Computed values

Crystal, Space group, System, experiment, Functional, Remark, Result
hexagonal Ta₂PdAl₃(101̄0) surface, P6₃/mmc, film 4.5 angstroms in thickness, -, EAM (force field), -, surface energy 1.24 J m-2
monoclinic CaZnAs(010) surface, C2/m, film 6.3 angstroms in thickness, -, HSE12s, -, calculated smallest direct gap 0.847 eV
monoclinic Pd₄AgO₈, C2/m, -, -, AM05, -, "near-Fermi-level density of states (DOS, window half-width ≈ 0.4 eV) 0.516 states/eV per atom"
orthorhombic BaSrPbF₆, Imm2, -, -, r2SCAN meta-GGA, -, E_form -3.68 eV/atom
orthorhombic SrO₄Cl₂, Ccce, -, "volume 16.28 Å³/atom (293 K, diffraction)", PBEsol+D3, -, V/N 15.2 Å³/atom
HfNb3Mo2N6, P3m1, -, -, r2SCAN meta-GGA, -, "near-Fermi-level density of states (DOS, window half-width ≈ 0.4 eV) 0.378 states/eV per atom"
triclinic Ti₂CN, P1̄, -, -, r2SCAN+D3(BJ), -, "near-Fermi-level density of states (DOS, window half-width ≈ 0.4 eV) 0.303 states/eV per atom"
monoclinic ordered PtSe₁.₅Te₀.₅, P2/m, "Bi-for-Te substitution (Bi_{Te}), 1 of 4 replaced", -, SevenNet-l3i5 (machine-learned potential), doubtful: it includes the strain energy of another functional's geometry, ΔE_sub 0.23 eV
tetragonal V₇Pt(100) surface, I4/mmm, film 10.5 angstroms in thickness, -, DFT (PBEsol), -, "near-Fermi-level density of states (DOS, window half-width ≈ 0.2 eV) 1.021 states/eV per atom"
orthorhombic palladium disulfide, Pbca, "two-dimensional structure, 1-layer-thick film", -, rev-vdW-DF2, -, cleavage energy 0.42 J m-2
Ga4Al4As7Sb, Cm, "neutral As vacancy (site 1 of 7), 32-atom cell", -, HSE06 hybrid DFT, -, calculated HOMO-LUMO energy gap ΔE_HL 0.000 eV
cubic BaPdGe, P2₁3, -, -, r2SCAN+D3(BJ), -, "near-Fermi-level density of states (DOS, window half-width ≈ 0.4 eV) 0.312 states/eV per atom"
β-FeB₄O₇, -, "Mn-for-Fe substitution (Mn_{Fe}), 1 of 4 replaced", -, r2SCAN meta-GGA, -, total spin moment per cell 17 μ_B; maximum atom-resolved spin moment 4.348 μ_B
triclinic BaSiTe₃(001) surface, P1̄, film 7.9 angstroms in thickness, -, PBEsol+D3(BJ), -, electron affinity χ 3.74 eV
tetragonal Sc₄CSn₂, I4/mmm, -, -, r2SCAN+D3(BJ)-ATM, -, V/N 20.9 Å³/atom
hexagonal V₃C₂Si, P6₃/mmc, "As-for-Si substitution (As_{Si}), 1 of 8 replaced", -, DFT (PBEsol), -, "near-Fermi-level density of states (DOS, window half-width ≈ 0.4 eV) 0.696 states/eV per atom"